Simulation summary

| compound | space group | case | functional | remark | maximum zone-center phonon frequency (no LO-TO splitting) [cm⁻¹] | observed |
|---|---|---|---|---|---|---|
| rock salt CdSe | - | +2% biaxial strain in the (001) plane, other dimensions held | r²SCAN | without LO-TO splitting | 93 | unstrained CdSe (wurtzite, P63mc): zone-centre TO phonon 21 meV (300 K, E1) |
| Y2S2Se | Immm | +2.25% shear strain between [010] and [100] | GGA-PBEsol | without LO-TO splitting | 306 | - |
| PNS | No. 145 | - | GGA-PBEsol | without LO-TO splitting | 1175 | - |
| Ta4W | No. 166 | on the lattice of V4W | r²SCAN | without LO-TO splitting | 252 | - |
| ringwoodite (Mg2SiO4) | - | - | AM05 | without LO-TO splitting | 810 | highest zone-centre phonon 834 cm⁻¹ (Raman) |
| Cd2HgSTe2 | Imm2 | - | Stillinger-Weber (force field) | without LO-TO splitting | 343 | - |
| Au5Ag | No. 123 | - | GGA-PBEsol | without LO-TO splitting | 161 | - |
| GaAl2N3 | P-3m1 | at 8 GPa | r²SCAN | without LO-TO splitting | 820 | - |